First-principles data

1. wolframite-type MgWO4 (space group P2/c, monoclinic), (0 0 1)-oriented surface, d_slab = 5.0 Å: DFT (PBEsol) (remark: doubtful: it includes the strain energy of another functional's geometry) specific surface energy 1.01 J m-2
2. Na2K2H3Cl (space group I4/mmm, tetragonal): DFT (PBEsol) (remark: doubtful: the cell and its end members may not have kept one structure) energy of mixing ΔE_mix (reference states: NaKCl2 and NaKH2, both in space group P4/mmm) 40.26 meV atom⁻¹
3. FeVTe4 (space group P-6m2, hexagonal), neutral Te monovacancy (next to 3 V), supercell size: 24 atoms: rev-vdW-DF2 DOS within ~0.4 eV of E_F 0.779 states/eV per atom, spin polarization near the Fermi level -8.26 %, net magnetic moment of the simulation cell (spin only) 7.391 Bohr magnetons, largest atomic spin magnetic moment 1.795 Bohr magnetons
4. Ba3Ge2 (space group P43212, tetragonal), (1 0 0)-oriented surface, d_slab = 12.5 Å: DFT (PBEsol) specific surface energy 0.61 J m-2
5. WMoS2Se2, Bi incorporated on the Se sublattice (next to 1 Mo and 2 W) in a sheet, 1/12 substitution: r2SCAN meta-GGA calculated largest E_g near the Fermi energy 1.108 eV, calculated energy gap between occupied and unoccupied states 0.282 eV
6. B4N3P (space group R-3m, rhombohedral), two-dimensional (2D) nanosheet, 2-layer-thick film: PBE+D3(BJ) energy of cleavage 0.31 J m-2
7. ordered W0.5Mo0.5N (space group P63/mmc, hexagonal), Cl incorporated on the N sublattice, 1/16 substitution: r²SCAN+SOC DOS within ~0.4 eV of E_F 0.439 states/eV per atom
8. Sb4Se3Te2S (space group Pm, monoclinic): r²SCAN+rVV10 Γ-point frequency of the computational cell's topmost phonon branch 246.8 cm^-1, energy of mixing ΔE_mix (reference states: Sb4Se3Te3 and Sb4Se3S3, both in space group P2/m) 16.55 meV atom⁻¹
9. AgCu2Sn (space group P-6m2, hexagonal), (11-20)-oriented surface, d_slab = 8.1 Å: DFT (PBEsol) (remark: doubtful: the cells may differ in a second way, such as a distortion that only some of them made, so their differences needn't come from the stated change) DOS within ~0.2 eV of E_F 0.316 states/eV per atom
10. Cu2Ag4GaSn (space group Amm2, orthorhombic): DFT (PBEsol) E_f 0.02 eV/atom
11. Zn2SeS (space group P3m1), (11-20) surface, 9.7 Å film: r2SCAN meta-GGA average nearest-neighbor distance 2.333 angstrom, slab thickness between the outermost nuclei 8.338 angstrom, shortest interatomic distance 2.234 angstrom
12. CdHgSTe (space group R3m, rhombohedral), neutral Cd self-interstitial, relative to the pure elements, supercell of 28 atoms: PBE+D3(BJ) (remark: doubtful: it includes the strain energy of another functional's geometry) formation energy 0.93 eV
13. Ti2TaNbSi8 (space group Cm, monoclinic), neutral Si monovacancy (site 4 of 6), relative to the pure elements, supercell of 24 atoms: PET-OMat-S (machine-learned potential) formation energy 0.92 eV
14. GdFeO3-type YTiO3: DFT (PBE) V/N 11.7 Å³/atom [lab value: volume 11.55 Å³/atom (293 K, diffraction)]
15. Ge3SeS5 (space group C2): GLLB-SC calculated bandgap 3.69 eV
16. TiN, O incorporated on the N sublattice, 1/16 substitution: DFT (PBE) cell parameter a 4.254 angstrom, average distance from the dopant site to its 6 nearest neighbors 2.227 angstrom, change in average atomic volume 0.377 %